Simulation summary

chromium (Cr) in Im-3m
functional: PBE0
calculated band gap: 0.41 eV
measured: band gap 0 eV (bcc, a metal, no gap)

RbBa<sub>2</sub>P<sub>5</sub>O<sub>15</sub> in Pc, r2SCAN-optimized structure
functional: HLE17
calculated band gap: 6.65 eV

inverse spinel CuFe2O4 in Imma
functional: DFT (r2SCAN)
calculated band gap: 0.57 eV

FeSi-type OsSi in P213, on the r2SCAN structure
functional: mBJ
calculated band gap: 0.60 eV
measured: band gap 0.34 eV (cubic FeSi type, 300 K)

antifluorite lithium oxide, r2SCAN-optimized structure
functional: an optimally tuned hybrid
calculated band gap: 8.40 eV
measured: band gap 8.0 eV (single crystal)

AgVO2(IO3)2 in Pccn, on the r2SCAN structure
functional: HSE06 with spin-orbit coupling
calculated band gap: 2.67 eV

tetraindium tritelluride (In<sub>4</sub>Te<sub>3</sub>) in Pnnm
functional: DFT (PBE)
calculated band gap: 0.11 eV
measured: band gap 0.48 eV

calcite-type nickel carbonate
functional: hybrid DFT (HSE06)
calculated band gap: 5.36 eV

braunite Mn<sub>7</sub>SiO<sub>12</sub>
functional: HSE06+D3
remark: D3 may have made this false
calculated band gap: 1.83 eV

ZrSnS<sub>3</sub> in Pnma
functional: HSE06+D3
calculated band gap: 1.28 eV
measured: band gap 1.21 eV (powder, optical measurement)

NaSb in P21/c, on the r2SCAN+rVV10 structure
functional: QSGW
calculated band gap: 1.29 eV
measured: band gap 0.82 eV

BaV<sub>2</sub>O<sub>6</sub>·H<sub>2</sub>O in P2<sub>1</sub>2<sub>1</sub>2<sub>1</sub>
functional: PBE+D3
calculated band gap: 3.11 eV